orthorhombic VWTi₂Si₄ [Pmm2]; SevenNet-l3i5 (machine-learned potential); Voigt–Reuss–Hill shear modulus: 61.24 GPa; Hill-averaged Young's modulus: 163.9 GPa; Poisson's ratio νH in the Hill approximation: 0.338; polycrystalline P-wave velocity: 6.298 km/s; isotropic aggregate VS: 3.114 km/s; Debye temperature ΘD from the average sound velocity: 426.3 K
monoclinic Cd₅ZnS₄Te₂ [Cm]; CAM-B3LYP; cell volume per atom: 28 Å³ per atom
hexagonal CdTe; r2SCAN; calculated band gap: 1.2 eV; vs lab value: CdTe (wurtzite, P63mc): band gap = 1.53 eV (nanostructure, micro-photoluminescence)
orthorhombic Cd₂Hg₂S₃Se [Pmm2]; Stillinger-Weber (force field); Voigt–Reuss–Hill shear modulus: 30.08 GPa; Hill-averaged Young's modulus: 77.56 GPa; Poisson's ratio νH in the Hill approximation: 0.289; polycrystalline P-wave velocity: 3.958 km/s; isotropic aggregate VS: 2.155 km/s; Debye temperature ΘD from the average sound velocity: 242.6 K
orthorhombic Ba₂AuO₃ [Immm]; PBEsol; cell volume per atom: 18 Å³ per atom
orthorhombic RbBa₂TaO₅ [Immm]; r2SCAN+D3(BJ)-ATM (remark: doubtful); CBM effective mass: 1.30 m₀
Na3Sc2AlSb3H3 [R3]; PBEsol; cell volume per atom: 22 Å³ per atom
cubic BaLaSc₂O₆ [Fm3̄m]; HSE06; lowest q = 0 optical phonon frequency ν_opt (minus sign if imaginary): -213.5 cm⁻¹
MgCo2P2 [I4/mmm]; PBEsol; lowest q = 0 optical phonon frequency ν_opt (minus sign if imaginary): 182.4 cm⁻¹
monoclinic V₅Ni [P2/m]; r2SCAN+rVV10; density of states N(E) averaged over approximately EF ± 0.4 eV: 1.187 states/eV per atom
triclinic ZnSc₂SeTe₃ [P1]; r2SCAN (remark: without LO-TO splitting); ω_max(Γ): 273 cm⁻¹
tetragonal K₂CdSnS₄ [I4̄2m], 4.5 GPa; r2SCAN; volume strain εV: -11.85 %
trigonal RbPtO₆Cl [P312], under uniaxial strain of -0.5% in the [0001] direction; HSE06; calculated band gap: 3.3 eV
trigonal Ga₂AlPSb₂ [P3m1], under uniaxial strain of -0.75% in the [11̄00] direction; r2SCAN; mean lateral strain ε_lat: 0.175 %
rhombohedral AgNiAu₃Sn [R3m]; r2SCAN; calculated band gap: 0.0 eV
rhombohedral HgCN₂ [R3̄m]; LDA (remark: without LO-TO splitting); ω_max(Γ): 1999 cm⁻¹